PET-OMAD-S (machine-learned potential) predicts that LiMgYAg (I-4m2) (m/n superlattice, m = 3, n = 3) has a volume of 21.1 Å³/atom.
HSE06 predicts that Hf2TaNbCr8 (P-4m2) (m/n superlattice, m = 2, n = 2) has a volume of 13.9 Å³/atom.
PBEsol gives BaPtGaSnGe (Aem2) (m/n superlattice, m = 1, n = 1) a volume of 22.9 Å³/atom.
r2SCAN+SOC gives IrGe (Pnma) a volume of 15.6 Å³/atom. Experiment gives it a volume of 15.37 Å³/atom (diffraction).
PBEsol gives FeNi2 (P-3m1) a volume of 10.6 Å³/atom.
PBEsol predicts that ZrPdPtSiGe (C222) (m/n superlattice, m = 2, n = 2) has a volume of 16.3 Å³/atom.
PBEsol predicts that MgZnO2 (P3m1) (m/n superlattice, m = 2, n = 2) has a volume of 11.8 Å³/atom.
PBEsol gives Pt4Ag2InGa (P4/mmm) (1 + 1 superlattice) a volume of 15.8 Å³/atom.